DFT results

CuAlTe$_{2}$ in I-42d
functional: RS-DDH
calculated energy band gap: 1.94 eV
experiment: band gap 2.06 eV (approximate)

YHS$_{2}$ in Pmn2$_{1}$
functional: DD-r2SCANH
calculated energy band gap: 4.16 eV

NbTiGeSi$_{3}$ in C2, on the lattice of HfTiGeSi3
functional: r2SCAN-L
calculated energy band gap: 0.00 eV

InAlO$_{3}$ in Cmc2$_{1}$
functional: HSE06+D3(BJ)
calculated energy band gap: 4.21 eV

YWN3 in Pm, +2.4% biaxial strain in the (001) plane, other dimensions held
functional: WC
calculated energy band gap: 1.08 eV

PbRuTeO$_{6}$ in P312
functional: HSE06
calculated energy band gap: 1.75 eV

NaMgBN$_{2}$ in I-4m2
functional: WC
calculated energy band gap: 1.81 eV

Cd$_{2}$Ni$_{3}$Si in R-3m
functional: LDA
calculated energy band gap: 0.00 eV

Sc$_{4}$CO in P2/m
functional: LDA
calculated energy band gap: 0.00 eV

Sc$_{2}$ZrPdPt$_{2}$ in C2/c
functional: WC
calculated energy band gap: 0.00 eV

Be$_{2}$CuAlTe$_{4}$ in I-42m, at 3 GPa
functional: LDA
calculated energy band gap: 1.34 eV

ZnBiI in Cmcm
functional: MN15
calculated energy band gap: 1.37 eV

Mg$_{3}$Y$_{3}$PtSi$_{2}$ in P-62m
functional: optB88-vdW
calculated energy band gap: 0.00 eV

Rb$_{2}$Li$_{2}$ThO$_{4}$ in C2/m, +2.25% biaxial strain in the (010) plane
functional: HSE06
calculated energy band gap: 4.80 eV

Sc2GaAlN4 in P4/mmm
functional: r2SCAN50
calculated energy band gap: 4.53 eV

AlAsO$_{4}$ in F-43m
functional: r2SCAN-L
calculated energy band gap: 4.29 eV

Cu$_{2}$AlBSe$_{4}$ in I-4
functional: B3LYP
calculated energy band gap: 2.97 eV

AgHg2AlTe4 in I-42m
functional: r2SCAN0
calculated energy band gap: 1.79 eV

Ca$_{3}$NbSn$_{2}$O$_{9}$ in P-3m1
functional: HSE06
remark: doubtful: a missing or small moment may come from starting with too little spin, or none
calculated energy band gap: 0.00 eV

ordered AuBr$_{1.5}$Cl$_{0.5}$ in Pm
functional: HISS
remark: doubtful: the run may have ended in a false, metastable or unconverged electronic or spin state
calculated energy band gap: 0.00 eV

In$_{4}$NAs$_{2}$Sb in P3m1
functional: LDA
calculated energy band gap: 0.00 eV

Sc2Cu2GeSn in P3m1
functional: HSE06
calculated energy band gap: 0.00 eV

Cd$_{2}$InPN$_{4}$ in Pmn2$_{1}$, on the lattice of Mg2InPN4
functional: HSE06
calculated energy band gap: 2.08 eV

Ca2La4Pb2ON in I4/mmm, on the lattice of Ca2La4Sn2ON
functional: HSE06
calculated energy band gap: 0.00 eV

Cu$_{2}$MgGeTe$_{4}$ in I-42m
functional: MN15
calculated energy band gap: 2.37 eV

RbAuO$_{2}$ in Cmcm
functional: revTPSS
calculated energy band gap: 1.74 eV

TiSn$_{3}$S$_{6}$Te$_{2}$ in P3m1, -3% uniaxial strain along [11-20]
functional: r2SCAN+D3(BJ)
calculated energy band gap: 0.00 eV

Sc$_{2}$InAlC in P4/mmm
functional: r²SCAN
calculated energy band gap: 0.00 eV

Ag$_{2}$InBS$_{4}$ in I-4, +3% biaxial strain in the (001) plane, other dimensions held
functional: sX-LDA
calculated energy band gap: 1.78 eV

CaZn5As4 in P-3m1
functional: MVS
calculated energy band gap: 0.22 eV

beta-cristobalite-type GeO$_{2}$ in I-42d, +2% biaxial strain in the (001) plane
functional: HSE06
calculated energy band gap: 5.72 eV
experiment: unstrained GeO2 (rutile, P42/mnm): band gap 4.68 eV (10 K, optical absorption)

TiTe$_{3}$ in P2$_{1}$/m
functional: LDA
calculated energy band gap: 0.00 eV